Calculated properties

[HSE06] monoclinic ordered Ga₀.₄Al₀.₆N (space group C2/m, monoclinic), (100) surface, 9.8 Å thick film: calculated VBM–CBM gap = 2.96 eV [observed: Ga0.4Al0.6N (alloy, wurtzite, P63mc): band gap 4.72 eV (film, 295 K, optical transmission)]
[PBEsol+D4] tetragonal UPS (space group P4/nmm, tetragonal), (100) surface, 5.6 Å thick film: work function = 3.61 eV
[PBEsol+DMFT] orthorhombic CrIrCo₂ (space group Cmcm, orthorhombic): largest screened d-shell local moment in the paramagnetic phase = 0.306 μ_B, largest instantaneous d-shell magnetic moment = 2.037 μ_B, quasiparticle mass renormalization = 1.460
[HSE06] rhombohedral Ba₂SrLu₄O₉ (space group R32, rhombohedral): formation energy from the elements = -3.31 eV per atom
[MEAM (force field)] Pt2Cu3 (space group P42/m), (110) surface, 8.2 Å film: surface energy per unit area = 1.93 J m-2
[MACE-MPA-0 (machine-learned potential)] tetragonal ordered Cs₀.₅Rb₀.₅H (space group P4/mmm, tetragonal), Csᵢ⁰, relative to the pure elements, supercell of 32 atoms: ΔE_f = 2.94 eV
[TPSS] PtPdSe4 (space group C2/m) (remark: doubtful: it includes the strain energy of another functional's geometry): formation energy from the elements = -0.26 eV per atom
[r2SCAN] FeIr5 (space group Cm), (010) surface, 8.1 Å film: mean nearest-neighbour (NN) spacing = 2.557 Å, z_max − z_min of the slab's atomic positions = 6.548 Å, shortest interatomic distance d_min = 2.507 Å
[r2SCAN] triclinic LiTaNb₂O₈ (space group P-1, triclinic): formation energy from the elements = -2.92 eV per atom
[LDA] tetragonal MgIr₂O₆ (space group P4₂/mnm, tetragonal), (001) surface, 13.9 Å thick film: work function = 6.06 eV
[PBEsol] tetragonal Mg₄NbRh₅ (space group P4/mmm, tetragonal), Zr_{Nb}, substitution level 1/4: substitution energy = -0.96 eV
[MS1] Al2MoO6 (space group P42/mnm), (100) surface, 4.5 Å film: electron affinity (EA) = 5.47 eV
[vdW-DF2] rhombohedral Ag₂Pt₃Cu₃ (space group R-3m, rhombohedral) (remark: doubtful: it includes the strain energy of another functional's geometry): mixing enthalpy with respect to R-3m Pt₅Cu₃ and R-3m Ag₅Cu₃ = 11.60 meV/atom
[optB88-vdW] orthorhombic ordered Cd₀.₈Hg₀.₂S₀.₈Se₀.₂ (space group Imm2, orthorhombic), (010) surface, 8.3 Å thick film: electron affinity (EA) = 4.62 eV
[HSE06] monoclinic NiCuAl₂ (space group Cm, monoclinic), Ni_{Al}⁰ (next to 9 Al and 3 Ni), relative to the pure elements, supercell of 36 atoms (remark: doubtful: it includes the strain energy of another functional's geometry): ΔE_f = -0.26 eV
[PBEsol] tetragonal Ta₄MnSi (space group P4/mcc, tetragonal): average DOS within approximately ±0.4 eV of the Fermi level = 1.009 states/eV per atom, isotropic shear modulus μ (Hill approximation) = 87.75 GPa, VRH Young's modulus = 232.1 GPa, c11 = 334.8 GPa, c12 = 161.8 GPa, c13 = 168.0 GPa
[vdW-DF] Ba2Ga3Si (space group Fmmm), neutral Ga vacancy (site 1 of 2), 24-atom cell, from the pure elements (remark: doubtful: it includes the strain energy of another functional's geometry): ΔE_f = 1.62 eV
[PET-OMat-S (machine-learned potential)] FeCo2Ni (space group R3m): compression modulus = 171 GPa
[PBEsol] orthorhombic ordered Zr₀.₆Ti₀.₄N (space group Immm, orthorhombic): compression modulus = 275 GPa
[HSE06] rhombohedral MgZrO₃ (space group R3c, rhombohedral): D_calc = 4.746 g cm⁻³, mean nearest-neighbour (NN) spacing = 2.038 Å, lattice parameter a = 5.279 Å, length of lattice vector c = 14.22 Å, average distance between Zr and its 3 nearest neighbours = 2.036 Å
[PBEsol] tetragonal ScNbO₄ (space group I4₁/a, tetragonal): V/N = 10.8 Å³ per atom
[HSE06] Ti6Pt7Al16 (space group Fm-3m), Au substituting for Pt (site 1 of 2), 1 in 7: average DOS within approximately ±0.4 eV of the Fermi level = 0.218 states/eV per atom
[HSE06] trigonal In₈N₅As₃ (space group P3m1, trigonal): average DOS within approximately ±0.4 eV of the Fermi level = 0.063 states/eV per atom
[PBEsol] Ti₃C₂Si MAX phase, B_{C}, substitution level 1/16: substitution energy = 1.23 eV
[HSE06+D3] Cu2TeBr6 (space group R-3): lattice parameter a = 6.841 Å, length of lattice vector c = 19.80 Å, D_calc = 4.556 g cm⁻³, mean nearest-neighbour (NN) spacing = 2.415 Å, average layer-to-layer distance = 6.601 Å
[optB88-vdW] rhombohedral ordered K₀.₅Na₀.₅PbBr₃ (space group R3, rhombohedral), Al_{Pb} (site 1 of 2), substitution level 1/6 (remark: doubtful: the moment doesn't fit the electron count, so bands are partly filled on this k-mesh): net spin magnetisation per cell = 0.779 μ_B, maximum atom-resolved spin moment = 0.163 μ_B
[r2SCAN] tetragonal Hf₄Pd (space group I4/mmm, tetragonal), Nb_{Hf} (13-fold site), substitution level 1/20: average DOS within approximately ±0.4 eV of the Fermi level = 0.946 states/eV per atom
[r2SCAN] ZrWMoS₆, 2D slab: ionization potential (IP) = 6.32 eV
[HSE06] cubic LaYIrZn (space group F-43m, cubic), Lu_{La}, substitution level 1/8: average DOS within approximately ±0.4 eV of the Fermi level = 0.449 states/eV per atom
[MVS] IrBiS (space group Pca21), (100) surface, 6.1 Å film: ionization potential (IP) = 4.78 eV
[HISS] trigonal SrCu₂Se₂ (space group P-3m1, trigonal), (11-20) surface, 10.3 Å thick film (remark: doubtful: it includes the strain energy of another functional's geometry): surface energy per unit area = 0.45 J m-2
[r2SCAN] monoclinic Mn₃As (space group P2₁/m, monoclinic) (remark: doubtful): maximum atom-resolved spin moment = 4.056 μ_B